r²SCAN gives cuprostibite (Cu$_{2}$Sb) (-1% strain applied along the [110] axis) a volume of 16.1 Å³/atom. Experiment gives unstrained Cu2Sb (P4/nmm) a volume of 16.28 Å³/atom (diffraction). LDA gives RuNiSi4 [C2/m] a volume of 13.5 Å³/atom.